formula & symmetry & case & method & B$_{0}$ [GPa] & expt. \\
\hline
cuprite Cu$_{2}$O & - & - & DFT-PBEsol & 133 & bulk modulus 112 GPa (cuprite, simple cubic, quoted earlier experiment) \\
tetragonal TiO$_{2}$ & P4$_{2}$/mnm & lattice parameters set to SnO$_{2}$ values & rigid-ion Morse (force field) & 108 & unstrained TiO2 (rutile, P42/mnm): bulk modulus 206 GPa \\
half-Heusler YPdBi & F$\bar{4}$3m & - & BLYP & 72 & - \\
trigonal MgZn$_{2}$S$_{2}$Se & P3m1 & - & DFT-PBE & 60 & - \\
VH2 & Fm-3m & on the lattice of TiH2 & DFT-PBEsol & 99 & - \\
tetragonal Ga$_{2}$AlP$_{2}$As & I$\bar{4}$m2 & - & GFN1-xTB (tight binding) & 65 & - \\
zinc-blende CdSe & F-43m & - & PET-OMat-S (machine-learned potential) & 45 & CdSe (P63mc): bulk modulus 53 GPa \\
L12 MnNi$_{3}$ & - & - & DFT-PBE & 171 & - \\
tetragonal Sr$_{2}$HfPbO$_{6}$ & P4/m & - & MACE-MPA-0+D3(BJ) (machine-learned potential) & 139 & - \\
monoclinic Mg$_{2}$Sb$_{2}$O$_{7}$ & C2/m & - & SevenNet-0 (machine-learned potential) & 83 & - \\
WC-type NbN & - & - & DFT-PBEsol & 341 & NbN (hexagonal epsilon-NbN, P63/mmc): bulk modulus 373.3 GPa (ceramic, 300 K, ultrasonic interferometry) \\
K6TaNbSe16 & C2 & - & MACE-MPA-0 (machine-learned potential) & 15 & - \\
cubic ZrO & - & - & MACE-MPA-0 (machine-learned potential) & 280 & - \\
orthorhombic TlAlPAs & Pmm2 & - & PET-OMat-S (machine-learned potential) & 57 & - \\
CaMgTa2N4 & I-4m2 & - & PET-OMat-S (machine-learned potential) & 216 & - \\
TiSiC2 & P63mc & - & MACE-MPA-0 (machine-learned potential) & 167 & - \\
monoclinic YLuTa$_{2}$O$_{8}$ & C2 & - & MACE-MPA-0 (machine-learned potential) & 158 & - \\
YAg2B2C & I4/mmm & - & DFT-PBEsol & 149 & - \\
monoclinic Pd$_{3}$Fe & C2/m & - & MACE-MPA-0 (machine-learned potential) & 164 & Pd3Fe (atomically ordered cubic (Cu3Au type), Pm-3m): bulk modulus 183 GPa (high-pressure powder neutron diffraction) \\
cotunnite-type BaCl$_{2}$ & - & - & PET-OMAD-S+D3(BJ) (machine-learned potential) & 37 & bulk modulus 47.2 GPa \\
Al & Fm-3m & - & DFT-PBEsol & 84 & bulk modulus 70 GPa (typical value) \\
monoclinic ordered In$_{0.75}$Al$_{0.25}$Sb$_{0.75}$As$_{0.25}$ & Pm & - & PET-OMat-S (machine-learned potential) & 42 & - \\
InLiS & P4/mmm & - & AM05 & 32 & - \\
Ru & Fm-3m & - & DFT-r2SCAN & 333 & Ru (P63/mmc): bulk modulus 320.8 GPa (300 K) \\
rhombohedral Be$_{3}$Cd$_{2}$Zn$_{2}$Se$_{7}$ & R3m & - & MACE-MPA-0+D3(BJ) (machine-learned potential) & 65 & - \\
trigonal ZrPtS$_{4}$ & P$\bar{3}$m1 & - & MACE-MPA-0+D3(BJ) (machine-learned potential) & 43 & - \\
antifluorite Mg$_{2}$Sn & - & - & DFT-r2SCAN & 46 & bulk modulus 41.3 GPa (Voigt average from measured stiffnesses) \\
monoclinic Zr$_{4}$Nb$_{3}$N$_{7}$ & C2/m & - & PET-MAD-S 1.6 (machine-learned potential) & 228 & - \\
orthorhombic Fe$_{2}$CoPt$_{3}$Ni$_{2}$ & Pmm2 & - & EAM (force field) & 195 & - \\
trigonal ordered GaTe$_{0.5}$Se$_{0.5}$ & P$\bar{3}$m1 & - & MACE-MPA-0+D3(BJ) (machine-learned potential) & 32 & - \\
tetragonal Sr$_{2}$MnFeO$_{6}$ & P4/mmm & - & SevenNet-l3i5 (machine-learned potential) & 110 & - \\
hexagonal Ni$_{2}$Pd & P$\bar{6}$m2 & - & EAM (force field) & 137 & - \\